Calculated properties

barium tin tetrafluoride in P4/nmm, no. 129, two-dimensional structure, 2 monolayers / HSE06@PBE / calculated band gap 4.37 eV
BeCo2Si in Fm-3m, no. 225 / AM05 / calculated band gap 0.00 eV
baddeleyite (zirconium(IV) oxide), (001) facet, slab thickness = 10.6 Å / HSE06@PBE / calculated band gap 5.83 eV; vs expt.: bulk ZrO2 (P21/c): band gap = 5.5 eV
GaAlN2 in P3m1, no. 156, (11-20) facet, slab thickness = 7.9 Å / HSE06@PBE / calculated band gap 3.44 eV
K3P in P63/mmc / LDA / calculated band gap 0.27 eV
B2NP in R3m, no. 160, (11-20) facet, slab thickness = 4.3 Å / vdW-DF-cx / calculated band gap 0.00 eV
2H-gallium monoarsenide / HSE / calculated band gap 1.07 eV; vs expt.: GaAs (phase not stated): band gap = 1.42 eV (298 K, direct, intrinsic)
Zn2GeSiN4 in Pc, no. 7 / HSE06@PBE / calculated band gap 3.94 eV
MgZnO2 in Pmmm, no. 47 / GGA-PBEsol / calculated band gap 2.08 eV; vs expt.: Mg0.5Zn0.5O (alloy): band gap = 4.5 eV (film)
GeSiO4 in P-421m / SCAN / calculated band gap 3.64 eV
CoSi, (001) film, about 9 Å thick / r²SCAN / calculated band gap 0.00 eV
SiGe2C5 in I-42m, no. 121 / HSE06@PBE / calculated band gap 1.96 eV
CdZnSe2 in P3m1, no. 156 / GGA-PBEsol / calculated band gap 0.66 eV; vs expt.: CdZnSe2 (alloy, F-43m): band gap = 2.1 eV (experimental value quoted from Adachi's 2009 compilation)
Ba2ZrPbO6 in Fm-3m, no. 225 / GGA-PBE / calculated band gap 2.25 eV
ZrTiO4 in I-4m2, (100) surface, 3.9 Å film / HSE03 / calculated band gap 5.02 eV; vs expt.: bulk ZrTiO4 (alloy, Pbcn): band gap = 3.65 eV (diffuse reflectance at room temperature)
Pt2GeSi in Pmn21, (100) surface, 3.6 Å film / GGA-PBEsol / calculated band gap 0.00 eV
Bi3SbSeTe5 in Cm, (010) surface, 8.6 Å film / LDA / calculated band gap 0.30 eV
InTe in P63/mmc, sheet, 2 layers / HSE06@PBE / calculated band gap 1.59 eV; vs expt.: InTe (P63/mmc): band gap = 2.1 eV (film, 1 layer, scanning tunnelling spectroscopy)
NaLi2H3 in P-3m1, no. 164 / optB88-vdW / calculated band gap 4.15 eV
Li2HOI in Pnma, (001) surface, 9.9 Å film / GGA-PBE / calculated band gap 3.73 eV
PtCoAl in I4mm, no. 107, (100) facet, slab thickness = 4.1 Å / LDA / calculated band gap 0.00 eV
α-trimagnesium dibismuthide / revPBE+D3(BJ) (remark: doubtful: so small a gap may close between the k-points) / calculated band gap 0.02 eV; vs expt.: Mg3Bi2 (amorphous): optical gap = 0.26 eV (film, 85 K, as deposited, unannealed, optical absorption)
lanthanum carbide, (110)-cut slab, roughly 14 Å in thickness, outermost La sites occupied by Y / r²SCAN / calculated band gap 0.00 eV
scheelite-type zirconium orthogermanate / GLLB-SC / calculated band gap 6.84 eV
Mn3Sn, (0001)-cut slab, roughly 8 Å in thickness, outermost Mn sites occupied by Ni / vdW-DF-C09 / calculated band gap 0.00 eV
Ni8Al4Bi3Sb in Cm, no. 8 / optB88-vdW / calculated band gap 0.00 eV
BaCaPt3O8 in R3m, no. 160 / HSE / calculated band gap 2.30 eV
Fe3Co2 in R-3m, (0001) surface, 12.3 Å film / LDA / calculated band gap 0.00 eV
Bi2OS2, two-dimensional structure / HSE06+D3(BJ) / calculated band gap 2.78 eV
tetragonal scheelite bismuth vanadium tetraoxide, (001) facet, slab thickness = 8.7 Å / r²SCAN / calculated band gap 2.22 eV
MgZnTe2 in R3m, (11-20) surface, 6.6 Å film / PBE0@PBE / calculated band gap 3.27 eV
LaPt2GeSi, (010)-cut slab, ~11 Å thick ({100} of the parent tetragonal lattice), outermost La replaced by Sc / GGA-PBE / calculated band gap 0.00 eV